| formula | space group | measured | theory | result |
|---|---|---|---|---|
| half-Heusler YNiBi | - | hole mass 0.4 m_e (powder, 300 K, density-of-states mass from Seebeck and Hall data) | r2SCAN+rVV10 | hole effective mass in the heaviest direction 0.28 m₀; vertical energy spacing from the valence band edge to the next band below 0.00 eV; closest approach in energy of the next band to the lowest conduction band in the vicinity of the CBM 2.07 eV; smallest separation ΔE_min to the next band for near-edge hole states 0.00 eV; average effective mass of the heavier carrier 0.62 m₀ |
| PtRhSI5 | P-1, no. 2 | - | r2SCAN+rVV10 | hole effective mass in the heaviest direction 3.87 m₀; vertical energy spacing from the valence band edge to the next band below 0.28 eV; closest approach in energy of the next band to the lowest conduction band in the vicinity of the CBM 0.32 eV; smallest separation ΔE_min to the next band for near-edge hole states 0.10 eV; electron mass mn* along the lightest direction parallel to the layers 0.67 m₀; in-plane electron effective mass anisotropy ratio (max/min) 6.0 |